We ran DFT (PBEsol) on KCdCO3F (space group P-6m2) (at 1.5 GPa) and found that its atomic volume is 13.7 A^3/atom. Experimentally, KCdCO3F (P-6m2) at ambient pressure has a volume of 14.44 Å³/atom (293 K, diffraction).
When CrVO4-type PVO4 (AFM ↑↓↑↓) is calculated with HSE03, the magnetic moment is 0.00 μB/atom.
We ran DFT (PBEsol) on MgLi2GeS4 (space group I-42m) (on the lattice of MgLi2SnS4) and found that its Debye temperature from elastic constants is 331.8 K.
We ran DFT (PBEsol) on tetragonal Sc2Cu9Ga (space group P4/mmm) (in the unit cell of Sc2Co9Ga) and found that its electronic density of states near the Fermi level (within about 0.4 eV) is 0.540 states/eV per atom.
When MgIn2GaSn2 (space group Ibam) is calculated with HSE06 hybrid DFT (remark: doubtful), the electronic density of states near the Fermi level (within about 0.4 eV) is 0.315 states/eV per atom.
We ran HSE06 hybrid DFT on Pt2CuAl4 (space group C2/m) (on the lattice of Ni2CuAl4) and found that its electronic density of states near the Fermi level (within about 0.2 eV) is 0.233 states/eV per atom.
We ran revTPSS on cubic LiZrRhPb (space group F-43m) and found that its me* is 2.37 mₑ.
When cubic IrRu7 (space group Fm-3m) (in the unit cell of IrCo7) is calculated with DFT (PBEsol), the electronic density of states near the Fermi level (within about 0.2 eV) is 0.711 states/eV per atom.
When TiSnSe2Te2 (space group P2/m) is calculated with HSE06+D3(BJ), the electronic density of states near the Fermi level (within about 0.2 eV) is 0.238 states/eV per atom.
When orthorhombic InGa4P4Sb (space group Imm2) (under biaxial strain of -2% in the (001) plane) is calculated with HSE06 hybrid DFT, the atomic volume is 22.3 A^3/atom.
When PtCu8 (space group I4/mmm) is calculated with EAM (force field), the lowest zone-center optical phonon frequency (negative if imaginary) is 114.2 1/cm.
When rhombohedral ZnBi2Te (space group R3m) (in the unit cell of ZnSb2Te) is calculated with rev-vdW-DF2, the mean NN distance is 2.740 Å and the average distance from the Bi site to its first coordination shell is 2.952 Å.
We ran r2SCAN meta-GGA on tetragonal MgHfZnCd (space group I4/mmm) and found that its crystal density is 8.306 g cm⁻³, its mean NN distance is 2.878 Å, its lattice parameter a is 9.219 Å and its lattice parameter c is 7.161 Å.
We ran MACE-MPA-0 (machine-learned potential) on tetragonal VMn2Ge (space group P4/mmm) (under biaxial strain of +1.2% in the (100) plane) and found that its energy difference ΔE with respect to the unstrained lattice is 2.962 meV per atom and its ⟨σ∥⟩ (tension positive) is 3.127 GPa.
We ran DFT (PBEsol) on monoclinic MgZn2 (space group C2/c) and found that its atomic volume is 16.0 A^3/atom. As measured, MgZn2 (P63/mmc) has a volume of 16.23 Å³/atom (diffraction).
When TiRh2Al5 (space group Cm) (on the lattice of TiNi2Al5) is calculated with r2SCAN meta-GGA, the mean NN distance is 2.518 Å and the average distance from the Rh site to its 11 nearest neighbors is 2.644 Å.
When orthorhombic Li4FeN2 (space group Immm) is calculated with r2SCAN meta-GGA, the Debye temperature from elastic constants is 525.7 K.
We ran HISS on VFeGaC (space group P-3m1) and found that its electronic density of states near the Fermi level (within about 0.2 eV) is 0.221 states/eV per atom, its spin polarization near the Fermi level is 14.58 % and its max. atomic spin moment ms is 2.389 Bohr magnetons.
We ran r2SCAN meta-GGA on trigonal ZrMo2SiC4 (space group P3m1) (under biaxial strain of +1% in the (11-20) plane) and found that its lattice parameter a is 3.449 Å, its lattice parameter c is 10.24 Å, its crystal density is 5.712 g cm⁻³, its mean NN distance is 1.987 Å, its minimum first-shell coordination distance d_min of Zr is 2.142 Å and its maximum first-shell Zr–neighbour separation r_max is 2.381 Å.
We ran AM05 on monoclinic Lu2C3N6 (space group C2/m) (remark: doubtful) and found that its hole effective mass (harmonic mean over directions) is 1.387 mₑ.
When tetragonal Pt5NiPdSi2 (space group I-4m2) is calculated with PET-OMat-S (machine-learned potential), the C44 is 51.25 GPa, the Poisson's ratio from the Hill-averaged bulk and shear moduli is 0.368, the vL (polycrystal) is 4.147 km s⁻¹, the isotropic aggregate VS is 1.893 km s⁻¹ and the Debye temperature from elastic constants is 251.2 K.
When tetragonal LiAgScAlS4 (space group I-4) (in the unit cell of LiAgAlGaS4) is calculated with HSE06 hybrid DFT, the calculated band gap is 3.56 eV.
We ran r2SCAN meta-GGA on monoclinic La4Co2ZnCd2 (space group Pm) and found that its electronic density of states near the Fermi level (within about 0.2 eV) is 0.750 states/eV per atom.
When CuAlO2 (space group C2) is calculated with DFT (PBEsol) (remark: doubtful: the gap is so narrow that the bands may be inverted), the me* is 0.64 mₑ.